DFT results

| Formula | Symmetry | Case | Theory | Calculated Eg (direct) [eV] | observed |
|---|---|---|---|---|---|
| Mo₃S₂SeTe₃ | #8 | atomically thin sheet, 2 layers | HSE06 | 1.235 | - |
| BaCu₂Se₂ | #164 | (112̄0) facet, 6.3 Å film | HSE06 | 1.941 | bulk BaCu2Se2 (Pnma): band gap 1.63 eV (diffuse reflectance) |
| MgBe2N2 | P-3m1 | - | HISS | 7.679 | - |
| Cs₂NaScH₆ | #225 | (110) facet, 6.3 Å film | PBEsol | 2.874 | - |
| InAlAs₂ | #156 | (112̄0) facet, 16.6 Å film | HSE06 | 1.697 | - |
| Cs₂NH₅ | #8 | (010) facet, 10.9 Å film | sX-LDA | 2.881 | - |
| HgIn₂PbCl₄ | #12 | (010) facet, 10.8 Å film | sX-LDA | 2.065 | - |
| double perovskite NaBa₂O₆I | - | (110) facet, 8.8 Å film | r²SCAN | 2.839 | - |